Computed values

FeVF<sub>6</sub> [R-3] was studied in PET-OMat-S (machine-learned potential), where its wavenumber of the lowest-lying optical phonon at the Brillouin zone centre (negative if imaginary) equals 92.67 1/cm.
Hf<sub>3</sub>CO<sub>2</sub> [Immm] (+2% equibiaxial strain in (001)) was studied in r2SCAN, where its wavenumber of the lowest-lying optical phonon at the Brillouin zone centre (negative if imaginary) equals 29.16 1/cm.
Within MACE-MPA-0 (machine-learned potential), GaPd<sub>2</sub>Zr [P6<sub>3</sub>/mmc] is found to have an enthalpy of formation of -0.77 eV/atom.
RhInTe<sub>2</sub> [R-3m] was studied in r2SCAN, where its bulk resistivity × MFP, directional mean equals 19.93 10⁻¹⁶ Ω m², its basal-plane resistivity scaling figure of merit (ρ<sub>0λ</sub>) equals 14.11 10⁻¹⁶ Ω m², its out-of-plane (c-axis) ρλ product equals 114.8 10⁻¹⁶ Ω m² and its Poisson's ratio ν<sub>H</sub> in the Hill approximation equals 0.415.
Within HSE06, CuMn<sub>3</sub>Au<sub>8</sub> [C2/m] is found to have a mean atomic volume of 16.9 A^3/atom.
Within HSE06, CaZrIr2 [P4/mmm] (-3% biaxial strain in the (001) plane) is found to have a N(E) within ~0.2 eV of E<sub>F</sub> of 0.272 states/eV per atom, an E<sub>strain</sub> of 30.22 meV atom⁻¹ and an average in-plane stress (tensile positive) of -8.536 GPa.
Within TM, TiCu2Ga [F-43m] is found to have a mean atomic volume of 13.2 A^3/atom.
Within PBEsol, TlZnAs<sub>3</sub>O<sub>6</sub> [R3] is found to have a CBM effective mass of 0.70 m0.
Ir<sub>2</sub>CaBaGe<sub>6</sub> [Amm2] was studied in PBEsol, where its Debye temperature derived from elastic moduli equals 282.8 K.
Within SCAN+rVV10, SnGe<sub>6</sub>S<sub>3</sub>Te<sub>4</sub> [Cm] (remark: doubtful: it includes the strain energy of another functional's geometry) is found to have an enthalpy of formation of -0.12 eV/atom.
Within PBEsol, V2MoRu [P4/mmm] is found to have a bulk modulus B<sub>0</sub> of 263 GPa.
Within HSE12s, Al<sub>4</sub>Ag<sub>2</sub>MoNb [P-4m2] is found to have a N(E) within ~0.2 eV of E<sub>F</sub> of 0.410 states/eV per atom.
MgGeP2O8 [C2/m] (-2% uniaxial strain along [001]) was studied in HSE06+BSE, where its ground-state direct-exciton binding energy equals 0.806 eV and its refractive index n at 589 nm with electron-hole interaction equals 1.789.
Within r2SCAN, PtZrSi [F-43m] is found to have a calculated minimum vertical band gap of 2.164 eV.
In the lab, unstrained Ga0.2In0.8P (alloy, F-43m) shows a band gap of 1.54 eV (single crystal, 300 K, direct, absorption). GaIn<sub>4</sub>P<sub>5</sub> [I-4] (-1.5% [100] uniaxial strain) was studied in r2SCAN, where its calculated band gap E<sub>g</sub> equals 1.19 eV.
GaAuSe<sub>2</sub> [I-42d] was studied in r2SCAN, where its wavenumber of the lowest-lying optical phonon at the Brillouin zone centre (negative if imaginary) equals -25.42 1/cm.
Cu<sub>2</sub>ScLuO<sub>2</sub>Te<sub>2</sub> [P4mm] was studied in optPBE-vdW, where its wavenumber of the lowest-lying optical phonon at the Brillouin zone centre (negative if imaginary) equals 41.22 1/cm.
MoW<sub>2</sub>Nb<sub>3</sub> [P2/m] (+1.5% [001] uniaxial strain) was studied in PET-OMat-S (machine-learned potential), where its mean atomic volume equals 17.1 A^3/atom.
Within PBEsol, SnAg<sub>2</sub>BeS<sub>4</sub> [I-42m] (remark: doubtful) is found to have a mean κ<sub>lat</sub> (T = 300 K) of 1.276 W/m-K, a κ<sub>L</sub> along the c axis at 300 K of 0.930 W/m-K and a Tr(κ<sub>L</sub>)/3 at 300 K with zero isotopic mass variance of 1.286 W/m-K.
YGe<sub>3</sub> [Cmcm] was studied in r2SCAN (remark: without LO-TO splitting), where its highest Γ-point phonon frequency equals 257 1/cm.
hexagonal tricobalt nitride (-2.25% equibiaxial strain in (11-20)) was studied in PBEsol, where its net magnetization equals 0.59 μB/atom.
MgAl2Se4 [I-4] was studied in PET-MAD-S 1.6 (machine-learned potential), where its elastic stiffness c44 equals 33.63 GPa, its Poisson's ratio ν<sub>H</sub> in the Hill approximation equals 0.260, its longitudinal sound velocity v<sub>l</sub> (polycrystalline) equals 4.289 km/s, its v<sub>t</sub> (polycrystal) equals 2.444 km/s and its Debye temperature derived from elastic moduli equals 274.9 K.
CuRu<sub>2</sub>Mo [P4/mmm] was studied in mBEEF, where its mean atomic volume equals 13.5 A^3/atom.
Within SevenNet-0 (machine-learned potential), cerium dicarbide [I4/mmm] (remark: without LO-TO splitting) is found to have a highest Γ-point phonon frequency of 1522 1/cm.
Within PBEsol, WNb2Al [P4/mmm] is found to have a wavenumber of the lowest-lying optical phonon at the Brillouin zone centre (negative if imaginary) of 149.4 1/cm, a phonon contribution to the basal-plane electrical resistivity at 300 K of 30.47 μΩ-cm, a phonon-limited resistivity along the c axis at 300 K of 49.98 μΩ-cm, a λ of 0.482 and an electron mean free path (EMFP) at 300 K of 3.861 nm.
Ga<sub>2</sub>In<sub>2</sub>STe<sub>3</sub> [P3m1] ((0001) biaxial strain, ε<sub>∥</sub> = +3%, ε<sub>⊥</sub> = 0) was studied in LDA, where its E<sub>strain</sub> equals 14.13 meV atom⁻¹ and its average in-plane stress (tensile positive) equals 2.421 GPa.
Within rVV10, InTlCl<sub>4</sub>Br<sub>2</sub> [P1] is found to have a bulk modulus B<sub>0</sub> of 15 GPa.
chalcopyrite magnesium germanium phosphide (under 1.5 GPa) was studied in Hartree-Fock+SOC, where its wavenumber of the lowest-lying optical phonon at the Brillouin zone centre (negative if imaginary) equals 145.3 1/cm.
Within LDA, germanium disulfide [P2<sub>1</sub>/c] is found to have a wavenumber of the lowest-lying optical phonon at the Brillouin zone centre (negative if imaginary) of 66.56 1/cm.
Mg2HgZnTe4 [Pmm2] (+1.6% biaxial strain in the (100) plane) was studied in r²SCAN+D3(BJ) (remark: without LO-TO splitting), where its highest Γ-point phonon frequency equals 263 1/cm.
Within HSE06, Gd<sub>6</sub>TeO<sub>12</sub> [R-3] is found to have a maximum atom-resolved spin moment of 6.917 μ_B.
When unstrained Ti3La4O12 (R-3) is measured, the band gap is 3.95 eV (powder, diffuse reflectance onset). Within PBEsol+U, Ti<sub>3</sub>La<sub>4</sub>O<sub>12</sub> [R-3] (+2.25% equibiaxial strain in (0001)) is found to have a calculated minimum vertical band gap of 3.081 eV.